compound; space group; case; functional; theoretical energy gap [eV]; experiment
AlS3Y; P63/mmc; under 2.5 GPa; PBEsol; 1.02; -
Sb2Se2Te; -; isolated sheet, +1.5% in-plane uniaxial strain perpendicular to the shortest lattice vector; HSE06@PBE; 1.14; -
GeO8Si2W; C2/m; ε = +1% along [010], all other strain components zero; LAK; 0.25; -
Sn4S5Se3; P3m1; -; LDA; 0.15; SnS1.25Se0.75 (alloy, P-3m1): optical gap 1.71 eV (300 K, piezoreflectance)
GeSe2Sn; R-3m; -2.4% (0001) biaxial strain; revTPSS; 0.00; -
wurtzite GaP; P63mc; -; GW (G0W0 from PBE); 2.15; GaP (wurtzite, P63mc): band gap 2.13 eV (nanostructure, 4 K)
GeSb2Se2Te2; R-3m; +3% biaxial strain in the (0001) plane, other dimensions held; r2SCAN; 0.00; -
LaOPZn; P4/nmm; -; HSE06@PBE; 1.48; band gap 1.5 eV (approximate)